First-principles data

According to GGA-PBE, NbW (Pm-3m) (external pressure of 8 GPa) (remark: without LO-TO splitting) has a highest-frequency Γ mode without LO–TO splitting of 241 cm⁻¹. According to LDA, ordered CdSe₀.₅Te₀.₅ (P3m1) (remark: without LO-TO splitting) has a highest-frequency Γ mode without LO–TO splitting of 183 cm⁻¹. According to PET-OMat-S+D3(BJ) (machine-learned potential), wurtzite gallium arsenide ((0001) plane strained biaxially by -2.4%) (remark: without LO-TO splitting) has a highest-frequency Γ mode without LO–TO splitting of 277 cm⁻¹. Measurements on GaAs (P63mc) find a highest zone-centre phonon of 267 cm⁻¹ (nanostructure, Raman scattering at room temperature). At the SevenNet-0 (machine-learned potential) level, BaHfO₆Sc₂ (I-42m) (remark: without LO-TO splitting) shows a highest-frequency Γ mode without LO–TO splitting of 699 cm⁻¹. At the GGA-PBE level, CdHgSe2 (P-4m2) (remark: without LO-TO splitting) shows a highest-frequency Γ mode without LO–TO splitting of 167 cm⁻¹. According to PET-OMat-S (machine-learned potential), CuAu-ordered copper indium diselenide (uniaxially strained by +2% along [001]) (remark: without LO-TO splitting) has a highest-frequency Γ mode without LO–TO splitting of 198 cm⁻¹. Experiment gives unstrained CuInSe2 (I-42d) a highest zone-centre phonon of 212 cm⁻¹ (unpolarised far-infrared reflectivity). According to GGA-PBEsol, ThIrZn (P-62m) (remark: without LO-TO splitting) has a highest-frequency Γ mode without LO–TO splitting of 184 cm⁻¹. At the GGA-PBE level, GaN (gallium nitride) (P6₃/mmc) (remark: without LO-TO splitting) shows a highest-frequency Γ mode without LO–TO splitting of 576 cm⁻¹. When GaN (F-43m) is measured, the highest zone-centre phonon is 552 cm⁻¹. According to MACE-MPA-0 (machine-learned potential), Hf₂O₉Pb₃Sn (P3m1) (remark: without LO-TO splitting) has a highest-frequency Γ mode without LO–TO splitting of 740 cm⁻¹. At the PET-MAD-S 1.6 (machine-learned potential) level, In₂N₄ScY (Pmmm) (uniaxially strained by +3% along [001]) (remark: without LO-TO splitting) shows a highest-frequency Γ mode without LO–TO splitting of 558 cm⁻¹. At the Stillinger-Weber (force field) level, HgSeTeZn (P3m1) (+3% biaxial strain in (11-20), no Poisson relaxation) (remark: without LO-TO splitting) shows a highest-frequency Γ mode without LO–TO splitting of 277 cm⁻¹. At the r²SCAN level, Ba₂Br₂O (Ibam) (cell parameters taken from Ba₂OI₂) (remark: without LO-TO splitting) shows a highest-frequency Γ mode without LO–TO splitting of 379 cm⁻¹. According to SevenNet-0+D3(BJ) (machine-learned potential), STeW (P-3m1) (remark: without LO-TO splitting) has a highest-frequency Γ mode without LO–TO splitting of 352 cm⁻¹. According to SevenNet-l3i5 (machine-learned potential), BrNi₂P (R3m) (remark: doubtful: it relaxed to a cell whose proportions differ from the given one's by over 8%; without LO-TO splitting) has a highest-frequency Γ mode without LO–TO splitting of 494 cm⁻¹. At the MACE-MPA-0 (machine-learned potential) level, InLuN₂ (P4/mmm) (remark: without LO-TO splitting) shows a highest-frequency Γ mode without LO–TO splitting of 466 cm⁻¹. According to GGA-PBE, Cd₄O₄PY (P4/mmm) (remark: without LO-TO splitting) has a highest-frequency Γ mode without LO–TO splitting of 446 cm⁻¹. At the GGA-PBE level, LiMgF3 (Pm-3m) (remark: without LO-TO splitting) shows a highest-frequency Γ mode without LO–TO splitting of 645 cm⁻¹. According to PET-OMat-S (machine-learned potential), Ti (P6/mmm) (remark: without LO-TO splitting) has a highest-frequency Γ mode without LO–TO splitting of 211 cm⁻¹. According to MACE-MPA-0 (machine-learned potential), Co₃Ni₈Pt (C2/m) (remark: without LO-TO splitting) has a highest-frequency Γ mode without LO–TO splitting of 276 cm⁻¹. According to PET-OMat-S (machine-learned potential), hexagonal lanthanum oxysulfide (P-3m1) ((11-20) plane strained biaxially by -1.2%) (remark: without LO-TO splitting) has a highest-frequency Γ mode without LO–TO splitting of 402 cm⁻¹. At the LDA level, Fe₂Mn (P-3m1) (-4.5% biaxial strain in (0001), no Poisson relaxation) (remark: without LO-TO splitting) shows a highest-frequency Γ mode without LO–TO splitting of 336 cm⁻¹. According to SevenNet-0 (machine-learned potential), ordered HfGe₀.₅Si₁.₅ (C2) (remark: without LO-TO splitting) has a highest-frequency Γ mode without LO–TO splitting of 276 cm⁻¹. According to rev-vdW-DF2, Mo₂NbS₈W (Pmm2) (remark: without LO-TO splitting) has a highest-frequency Γ mode without LO–TO splitting of 438 cm⁻¹. At the PET-MAD-S 1.6 (machine-learned potential) level, Ir2ZnSi2 (P-3m1) (remark: without LO-TO splitting) shows a highest-frequency Γ mode without LO–TO splitting of 351 cm⁻¹.